{"compound": "As2CaMg2", "space_group": "P-3m1", "method": "r²SCAN", "calculated bandgap energy [eV]": 1.7}
{"compound": "Cd3Se2SnTe2", "space_group": "Pm", "system": "in the SnGe3Se2Te2 lattice", "method": "r²SCAN+rVV10", "calculated bandgap energy [eV]": 0.0}
{"compound": "AlAsPTl", "space_group": "R3m", "method": "PBEsol+D3", "calculated bandgap energy [eV]": 0.3}
{"compound": "TiSiC2", "space_group": "R3m", "system": "+0.8% uniaxial strain along [11-20]", "method": "HSE06+D3(BJ)", "remark": "doubtful: the k-points may have missed a band edge, or a crossing of bands", "calculated bandgap energy [eV]": 2.0}
{"compound": "ordered GaTe0.5Se0.5", "space_group": "P3m1", "method": "HSE06@PBE", "calculated bandgap energy [eV]": 0.9, "expt.": "GaTe0.5Se0.5 (alloy, monoclinic, C2/m): band gap 1.8 eV (nanostructure, photoluminescence)"}
{"compound": "CoHO2", "space_group": "Pmn21", "system": "in the HFeO2 lattice", "method": "HSE03", "calculated bandgap energy [eV]": 2.3}
{"compound": "brownmillerite-type In2O5Sr2", "method": "PBE", "calculated bandgap energy [eV]": 1.0}
{"compound": "Sn4ZnSe5", "space_group": "I4/mmm", "method": "BLYP", "calculated bandgap energy [eV]": 0.3}